Calculated properties

When CdZn2Te3 (space group Imm2) is calculated with PBE, the mean electron effective mass is 0.07 electron masses.
We ran GFN1-xTB (tight binding) on an atomically thin sheet of ordered W0.5Mo0.5S2 (in-plane uniaxial ε = +1.5%, ⊥ shortest lattice translation) and found that its lowest optical phonon at the zone centre (negative if imaginary) is 115.0 cm⁻¹.
When MgZn2O3 (space group Cm) (ordered, space group Cm, 39% unlike pairs) is calculated with MACE-MPA-0+D3(BJ) (machine-learned potential), the energy relative to the Cm order with 50% unlike pairs is 2.665 meV/atom.
When ordered Ge0.25Si0.75O2 (space group C2/m) (under biaxial strain of +1% in the (001) plane) is calculated with PBEsol, the lattice constant a is 8.577 Å, the lattice constant b is 5.522 Å, the lattice constant c is 4.218 Å, the density is 4.735 g/cm³, the mean distance to the nearest neighbour is 1.788 Å and the shortest distance from O to its first shell of neighbours is 1.772 Å.
We ran rev-vdW-DF2 on hexagonal BN (-1% uniaxial deformation along [1-100]) and found that its computed smallest direct gap is 3.552 eV. When BN (hexagonal layered, P63/mmc) is measured, the smallest direct gap is 6.36 eV (film, 300 K, photocurrent excitation spectroscopy).
We ran PBEsol0 on NaCoO2 (space group Pmmn) (+2% uniaxial deformation along [001]) and found that its net magnetic moment is 0.50 μB per atom.
We ran PBE on WMoCuAl5 (space group P4/mmm) (under biaxial strain of +3% in the (110) plane) and found that its lattice constant a is 3.821 Å, its lattice constant c is 8.540 Å, its density is 6.373 g/cm³, its mean distance to the nearest neighbour is 2.651 Å, its shortest distance from W to its first shell of neighbours is 2.651 Å and its longest distance from W to its first shell of neighbours is 2.784 Å.
We ran AM05 on Li6CS (space group P-6m2) (under biaxial strain of -1.5% in the (0001) plane) and found that its density of states within about 0.2 eV of the Fermi level is 0.115 states/eV per atom, its energy relative to the unstrained cell is 2.151 meV/atom and its mean in-plane stress, positive in tension is -1.903 GPa.
We ran r2SCAN on PdAu4Cu3Sn4 (space group C2/m) (-1.2% uniaxial strain along [001]) and found that its density of states within about 0.4 eV of the Fermi level is 0.316 states/eV per atom, its energy relative to the unstrained cell is 0.717 meV/atom and its uniaxial stress, positive in tension is -1.203 GPa.
We ran PBE on MgCu2VO4 (space group P-6m2) (under biaxial strain of -1% in the (0001) plane) (remark: doubtful) and found that its density of states within about 0.2 eV of the Fermi level is 0.195 states/eV per atom and its mean in-plane stress, positive in tension is -2.482 GPa.
We ran SevenNet-0+D3(BJ) (machine-learned potential) on InGaP2 (space group Cm) and found that its energy relative to the P3m1 order is -7.905 meV/atom.
When gupeiite (Fe3Si) (pressure: 20 GPa) is calculated with WC, the net magnetic moment is 1.04 μB per atom. As measured, Fe3Si (D0_3, Fm-3m) at ambient pressure has a saturation moment per atom of 1.27 μB (6.5 K, bulk, prepared at 800 C).
When Sr2HfSnO6 (space group P4/mbm) is calculated with PBE (remark: doubtful: it includes the strain energy of another functional's geometry), the energy relative to the I4/m order is 6.431 meV/atom.
We ran rigid-ion Morse (force field) on Mg4GeSiO8 (space group P3m1) (-0.8% uniaxial deformation along [0001]) and found that its energy relative to the unstrained cell is 0.614 meV/atom and its uniaxial stress, positive in tension is -2.200 GPa.
When Cd4GeSiO8 (space group P3m1) is calculated with PBEsol, the formation energy is -1.60 eV per atom.
We ran r2SCAN on InGaS2Te (space group Imm2) and found that its volume is 29.0 Å³ per atom.